We ran DFT (PBE) on ordered RhGe0.5Si0.5 in Pmn21 (remark: without LO-TO splitting) and found that its highest Γ-point phonon frequency is 359 cm-1.
When Pd3Ti2 in Cmcm is calculated with MACE-MPA-0 (machine-learned potential), the atomic volume is 15.9 Å3/atom. Measurements on it find a volume of 15.33 Å³/atom (diffraction).
When a two-dimensional (2D) nanosheet of CdI2-type iron(II) bromide in P-3m1 (5-layer stack) is calculated with r2SCAN+rVV10, the density of electronic states g(E) within roughly 0.2 eV on either side of the Fermi level is 0.811 states/eV per atom, the spin polarization around the Fermi energy is -100 % and the largest local spin magnetic moment μ_spin is 3.577 Bohr magnetons.
When a neutral H interstitial in W2B in I4/mcm (24-atom cell, B-rich) is calculated with r2SCAN+SOC (remark: doubtful: it includes the strain energy of another functional's geometry), the E_form is 0.89 eV.
When the NbSi4Ti(110) surface in F222 (8.3-Å-thick slab) is calculated with DFT-LDA (remark: doubtful: it includes the strain energy of another functional's geometry), the E_surf is 2.74 J/m^2.
When the AsMgNa(101) surface in P4/nmm (11.2-Å-thick slab) is calculated with LAK, the IP is 5.04 eV.
When the cubic zinc sulfide(110) surface (5.7-Å-thick slab) is calculated with DFT (PBEsol), the calculated direct gap E_g,dir is 2.465 eV. As measured, bulk ZnS (sphalerite, F-43m) has a band gap of 3.6 eV.
When the zinc-blende gallium nitride(110) surface (11.1-Å-thick slab) is calculated with DFT (PBEsol), the average distance from each atom to its closest neighbor is 1.911 Å, the distance between the top and bottom atomic planes of the slab is 9.605 Å and the minimum nearest-neighbour distance is 1.842 Å.